Calculated properties

1. HfAu4Cd (C2/m): DFT-PBEsol E_f -0.40 eV/atom
2. ordered CdMnS0.5Se1.5 (P1, no. 1), +1.2% strain applied along the [001] axis: DFT-r2SCAN average volume per atom 26.2 Å³/atom
3. GaB4N3P2 (R3m, no. 160): revTPSS (remark: doubtful: the gap is so narrow that the bands may be inverted) hole effective mass m_h* harmonically averaged over directions 0.397 m_0
4. ErRhIn5 (P4/mmm): DFT-r2SCAN density of states within about 0.2 eV of the Fermi energy 0.896 states/eV per atom, electron spin polarization in an energy window around E_F -68.14 %, highest spin moment of any atom 2.527 μB
5. Ni2HfSi (Pmma, no. 51): DFT (LDA) density of states within about 0.2 eV of the Fermi energy 0.547 states/eV per atom
6. VPtSe2Te2 (Cm, no. 8), magnetic ordering: UUD: DFT (LDA) (remark: doubtful) E − E(FM start) 9.497 meV per V atom
7. PbSnZnTe3 (I4mm, no. 107): r2SCAN+SOC E_f -0.24 eV/atom
8. ordered AgCd0.5Zn1.5GaS4 (P1, no. 1), +3% strain applied along the [010] axis: DFT-r2SCAN average volume per atom 21.4 Å³/atom
9. Ga4Al2AsSb5 (C2, no. 5), (001) in-plane biaxial strain of +1%: DFT-HSE06 a 13.70 angstrom, unit cell dimension b 6.127 angstrom, c-axis lattice parameter 8.554 angstrom, ρ_calc 4.973 g/cc, mean nearest-neighbour (NN) spacing 2.589 angstrom, minimum first-shell distance around Sb 2.643 angstrom
10. B1 cadmium(II) telluride, (111) in-plane biaxial strain of +1.5%: PET-MAD-S 1.6 (machine-learned potential) average volume per atom 28.7 Å³/atom; vs experiment: unstrained CdTe (F-43m): volume = 34.01 Å³/atom (diffraction)
11. simple cubic elemental phosphorus: v2-sregTM power reflection coefficient at 589 nm 81.49 %, refractive index n (λ = 589 nm) 1.239, extinction coefficient k at 589 nm 4.666, refractive index n (λ = 193 nm) 2.010, extinction coefficient k at 193 nm 3.247; vs experiment: P (yellow, I-43m): refractive index = 2.1442 (at 589 nm, 298 K)
12. TaPd2Cu (P4/mmm, no. 123): LAK (remark: doubtful: it includes the strain energy of another functional's geometry) E_f -0.15 eV/atom